| Compound | Symmetry | Case | Theory | Remark | Theoretical band gap [eV] | expt. |
|---|---|---|---|---|---|---|
| Lu3AlO6 | R-3, #148 | - | DFT-PBEsol | - | 4.3 | - |
| LiSi2N3 (110) surface | Cmc21, #36 | 13.8 Å slab | PBE0@PBE | - | 5.8 | bulk LiSi2N3 (Cmc21): band gap 6.4 eV (powder) |
| chalcopyrite CuGaSe2 | - | - | MS2 | - | 0.4 | band gap 1.63 eV (chalcopyrite, 298 K, one of two listed values) |
| tetragonal perovskite SrRuO3 | I4/mcm, #140 | - | HSEsol | - | 0.0 | SrRuO3 (Pnma): band gap 0 eV (a metal, no gap) |
| ZrSSe | P-3m1, #164 | nanosheet, 4-layer stack | DFT-PBE | - | 0.1 | ZrSSe (P-3m1): band gap 1.46 eV (single crystal, n-type, approximate) |
| Al3PAs2 (11-20) surface | P3m1, #156 | 8.0 Å slab | HSEsol | - | 1.9 | - |
| GaAlO3 (11-20) surface | R3c, #161 | 4.9 Å slab | HSE06@PBE | - | 3.5 | GaAlO3 (alloy, R-3c): band gap 6.45 eV (film, XPS energy-loss onset) |
| B2AlAsSb2 | P3m1 | (11-20) surface, 7.6 Å film | HSE06+D3(BJ) | - | 1.1 | - |
| V2Mn (0001) surface | P-3m1, #164 | 13.0 Å slab | DFT (LDA) | doubtful | 0.0 | - |
| HfSnSe3S | P1, #1 | - | hybrid DFT (HSE06) | - | 0.3 | - |
| NbNO | C2/m, #12 | - | HSE06@PBE | - | 2.8 | NbNO (P21/c): optical gap 2.1 eV (at an unstated temperature, on a film) |
| RuIr | P4/mmm | (110) surface, 5.7 Å film | WC | - | 0.0 | - |
| GaSb (100) surface | I-4m2, #119 | 13.9 Å slab | DFT-PBEsol | - | 0.0 | bulk GaSb (zincblende, F-43m): band gap 0.75 eV (300 K) |
| NaLiSe (110) surface | F-43m, #216 | 4.6 Å slab | HSE06@PBE | doubtful: the cells may differ in a second way, such as a distortion that only some of them made, so their differences needn't come from the stated change | 3.2 | - |
| ordered Hf0.5Ti0.5O2 (001) surface | P2/c, #13 | 10.1 Å slab | DFT-PBE | - | 2.2 | Hf0.5Ti0.5O2 (orthorhombic, Pbcn): optical gap 3.42 eV (film, as deposited, indirect allowed transition, XPS Hf:Ti 0.48:0.52, optical absorption) |
| ordered InSe0.5S0.5 | P-3m1, #164 | - | HSE06@PBE | - | 1.2 | - |
| ordered Ta0.5Nb0.5Sb (100) surface | Imm2, #44 | 9.2 Å slab | HSEsol | - | 0.0 | - |
| NbW2Mo2 (010) surface | Cm, #8 | 4.5 Å slab | DFT-PBE | - | 0.0 | - |
| Ga3Al2P3As2 | R3m | (11-20) surface, 7.8 Å film | DFT (LDA) | - | 1.0 | - |
| SnSi3 | Fmm2 | (010) surface, 14.5 Å film, hydrogen-capped | HSE06@PBE | - | 1.0 | - |
| SnGe2Si5 | Cm | - | r2SCAN+rVV10 | - | 0.5 | - |
| NaLiGa2Te4 (100) surface | I-4, #82 | 6.8 Å slab | DFT (r2SCAN) | - | 1.6 | - |
| WSiGe (0001) surface | P3212, #153 | 11.1 Å slab | hybrid DFT (HSE06) | - | 0.0 | - |
| zinc blende AlP (110) surface | - | 17.4 Å slab | HSE03 | - | 1.7 | bulk AlP (zincblende, F-43m): band gap 2.43 eV (300 K, indirect) |